Computed values

Formula, Space group, Case, experimental value, Functional, Remark, Result
Ta3WTi2C6, P-3m1, +0.5% uniaxial strain along [11-20], -, MACE-MPA-0 (machine-learned potential), -, elastic strain energy 0.365 meV per atom; uniaxial stress σ (positive in tension) 2.191 GPa
C4N5S3, P-1, +1% biaxial strain in the (100) plane, "C4N5S3 (P-1): a = 4.446, b = 8.407, c = 9.671 Å (single crystal, 293 K, single-crystal X-ray diffraction, on the paper's own axes)", r2SCAN+D3(BJ), -, lattice parameter a 4.117 Å; lattice constant b 8.487 Å; unit cell dimension c 10.01 Å; crystal density 2.169 g cm⁻³; mean NN distance 1.427 Å; min. S–1NN distance 1.619 Å
cubic perovskite SrTaO₃, Pm-3m, -, -, r2SCAN, -, formation enthalpy -3.12 eV/atom
ordered GaP₀.₈As₀.₂, R-3m, -, -, r2SCAN, -, density of states within about 0.2 eV of the Fermi energy 0.458 states/eV per atom
Cs2MgGe, Cmcm, -, -, PBEsol+D3(BJ), doubtful: the gap is so narrow that the bands may be crossed or inverted, theoretical lowest direct bandgap 0.041 eV
AgZn₂InSe₄, Pm, -, -, SG4, without LO-TO splitting, maximum zone-center phonon frequency (no LO-TO splitting) 232 1/cm
RuRhP, F-43m, -, -, RPA@r2SCAN, -, formation enthalpy -0.47 eV/atom
Rb₂BaZn₂S₄, P-1, -, -, PBEsol, doubtful: it relaxed to a cell whose proportions differ from the given one's by over 8%, atomic volume 28.1 Å³ per atom
2H-TaS₂, -, uniaxial strain ε = -1.2% along [1-100], -, r2SCAN+rVV10, -, theoretical band gap E_g 0.00 eV
PuCo₂, Fd-3m, -, -, r2SCAN, doubtful: the cell is unstable against strain in DFT, arithmetic mean of the Voigt and Reuss shear moduli 32.96 GPa; polycrystalline Young's modulus (Hill) 91.47 GPa; C11 169.2 GPa; C12 118.5 GPa; C44 39.27 GPa; VRH Poisson's ratio 0.387
BaSiO₃, P2₁2₁2₁, biaxially strained by -1.2% in the (001) plane, -, SCAN0, -, theoretical lowest direct bandgap 7.585 eV; median optical excitation energy 14.41 eV
In5Ga3Sb4As4, R3m, -, -, PBEsol, -, atomic volume 29.2 Å³ per atom
MnAu₂Ga, Fm-3m, -, -, rSCAN, -, magnetization M 1.05 μ_B/atom
AgAlTe2, Pmn21, -, AgAlTe2 (I-42d): volume 29.31 Å³/atom (diffraction), PBEsol, doubtful: it relaxed to a cell whose proportions differ from the given one's by over 8%, atomic volume 30.2 Å³ per atom
Hf₄CoP, P4/mcc, "uniaxially strained by -2.25% along [001], zero transverse strain", -, r2SCAN, doubtful, elastic strain energy 6.952 meV per atom
chalcopyrite CdSnP₂, -, biaxially strained by -2% in the (100) plane, "unstrained CdSnP2 (chalcopyrite, I-42d): a = 5.9, c = 11.518 Å (298 K), density 4.85 g/cm³ (298 K, X-ray)", HSE06, -, unit cell dimension c 11.35 Å; crystal density 4.868 g cm⁻³; mean NN distance 2.517 Å; min. P–1NN distance 2.499 Å; distance from phosphorus to the furthest atom in its first coordination sphere 2.568 Å; strain perpendicular to the (100) plane 2.149 %
CuInSn, P4mm, pressure: 2 GPa, -, PBEsol, -, atomic volume 19.7 Å³ per atom
InVO4, Cmcm, "+3% biaxial strain in the (001) plane, other dimensions held", -, DD-r2SCANH, -, theoretical lowest direct bandgap 5.927 eV
MoNi₂Ga, P4/mmm, -, -, PBEsol, -, formation enthalpy -0.23 eV/atom
chalcopyrite LiGaSe₂, -, -, "band gap 3.4 eV (powder, optical band gap)", vdW-DF-C09, -, theoretical lowest direct bandgap 2.210 eV
PdNi₃GeSi₃, R3, -, -, SevenNet-0 (machine-learned potential), -, C44 12.93 GPa; VRH Poisson's ratio 0.446; longitudinal acoustic velocity (polycrystalline average) 5.043 km/s; polycrystalline transverse sound velocity 1.578 km/s; θ_D from the mean sound velocity 230.4 K
Mg₃La₃Pt₂Pd, P-62m, biaxially strained by -1% in the (0001) plane, -, PBEsol, -, density of states within about 0.2 eV of the Fermi energy 0.721 states/eV per atom; elastic strain energy 1.177 meV per atom; average in-plane stress (σ_xx + σ_yy)/2 (tensile > 0) -0.812 GPa
Pd4Ag5, Immm, -1.5% biaxial strain in the (100) plane, -, PBEsol, -, atomic volume 15.4 Å³ per atom
Rb2MoOCl5, I4mm, +2% biaxial strain in the (110) plane, -, DD-r2SCANH, -, theoretical band gap E_g 4.68 eV
Cs2UO2I4, C2/m, -, -, MACE-MPA-0 (machine-learned potential), -, formation enthalpy -1.98 eV/atom
SrGe₂I₆, C2/m, -, -, GW (G0W0@r2SCAN), -, theoretical lowest direct bandgap 3.528 eV
BeNa₂GeS₄, I-4, -, -, PET-OMat-S (machine-learned potential), -, arithmetic mean of the Voigt and Reuss shear moduli 15.29 GPa; polycrystalline Young's modulus (Hill) 40.50 GPa; C11 82.37 GPa; C12 26.98 GPa; C13 31.37 GPa; C33 35.51 GPa
MgTi4N5, Immm, -, -, PBEsol, -, lowest zone-centre optic mode frequency (negative when imaginary) 166.0 1/cm
Sr₂SnO₄, P2₁/c, -, -, optB88-vdW, -, m_e* 0.40 mₑ
HfS2, Pnma, -, "HfS2 (P-3m1): band gap 2.06 eV (an indirect gap, at 20 K, by optical transmittance and thermoreflectance, on a single crystal)", HSE06, -, theoretical band gap E_g 1.25 eV
Sr₅BiPO₂, Cm, -, -, MACE-MPA-0 (machine-learned potential), -, arithmetic mean of the Voigt and Reuss shear moduli 19.59 GPa; polycrystalline Young's modulus (Hill) 50.23 GPa; VRH Poisson's ratio 0.282; longitudinal acoustic velocity (polycrystalline average) 3.710 km/s; polycrystalline transverse sound velocity 2.045 km/s; θ_D from the mean sound velocity 223.5 K
ordered Hg₀.₂Zn₀.₈S₀.₄Te₀.₆, R3m, -, -, r2SCAN, -, lattice parameter a 4.179 Å; unit cell dimension c 51.72 Å; crystal density 5.789 g cm⁻³; mean NN distance 2.488 Å